Computed values

Within r²SCAN+D4, SiBr$_{3}$ (No. 12) is found to have an atomic volume of 34.1 A^3/atom. Experiment gives SiBr3 (C2/m) a volume of 33.76 Å³/atom (173 K, diffraction).
NaCa$_{4}$Sb$_{3}$ (No. 140) was studied in PBE, where its atomic volume equals 30.8 A^3/atom.
Within PBE, Nb$_{3}$S$_{5}$ (No. 1) is found to have an atomic volume of 18.4 A^3/atom.
Within r2SCAN, Ta$_{3}$WC$_{4}$ (No. 156) is found to have an atomic volume of 11.0 A^3/atom.
HgAl$_{2}$Te$_{4}$ (No. 12) was studied in r2SCAN, where its atomic volume equals 33.9 A^3/atom.
Cr2SnO6 (P42/mnm) was studied in r2SCAN, where its atomic volume equals 10.3 A^3/atom.
Re$_{3}$IrN (No. 186) was studied in r2SCAN, where its atomic volume equals 12.6 A^3/atom.
Within HSE06, CsTl$_{4}$F$_{5}$ (No. 166) is found to have an atomic volume of 23.6 A^3/atom.